Simulation summary

crystal & space group & case & method & calculated electronic band gap [eV] & measured \\
\hline
PdK₂C₂ & P3̄m1 & - & DFT (r2SCAN) & 1.50 & optical gap 2.55 eV (at the absorption edge's inflection point, at an unstated temperature, by diffuse reflectance, on a powder) \\
Si₃C₂Ge & Cm & - & PBE+D3 & 0.00 & - \\
CsHClF & Ima2 & -1.5% biaxial strain parallel to (010), zero out-of-plane strain & HSE06@PBE & 6.72 & - \\
Al₂GaP₃ & P3m1 & - & hybrid DFT (HSE06) & 2.30 & - \\
AlB2P2Sb & P3m1 & at 5 GPa & GLLB-SC & 0.59 & - \\
VMoW₂S₈ & Pmm2 & under biaxial strain of -1.5% in the (010) plane & GFN1-xTB (tight binding) & 0.00 & - \\
GaTlTe₂ & - & two-dimensional (2D) nanosheet, uniaxial strain of +1.5% in the sheet plane, transverse to the shortest primitive vector & HSE06@PBE & 1.22 & - \\
hexagonal HgO & - & under biaxial strain of -1.5% in the (0001) plane & HSE06@PBE & 2.10 & unstrained HgO (Pnma): band gap 2.19 eV (powder, photoconductivity) \\
Al₆NbTa & Cmmm & under biaxial strain of -0.75% in the (010) plane & DFT (LDA) & 0.00 & - \\
Cu₂O & Pn3̄m & - & DFT (PBEsol) & 0.60 & band gap 2.2 eV (cuprite) \\
Mg₂SeTe & R3m & - & DFT (r2SCAN) & 2.37 & - \\
GaTlF₄ & I4̄m2 & - & GW (G0W0 from PBE) & 6.28 & - \\
WMo & Pmm2 & +1.2% uniaxial strain along [010] & DFT (r2SCAN) & 0.00 & - \\
VTi₂Zr₂N₅ & R3̄m & +1.6% biaxial strain parallel to (0001), zero out-of-plane strain & DFT (PBE) & 0.00 & - \\
TiTa2Nb2Ru5 & P4/mmm & at 5 GPa & DFT (LDA) & 0.00 & - \\
Mn6ZnGeC2 & P4/mmm & +4.5% shear strain between [100] and [001] & DFT (PBEsol) & 0.00 & - \\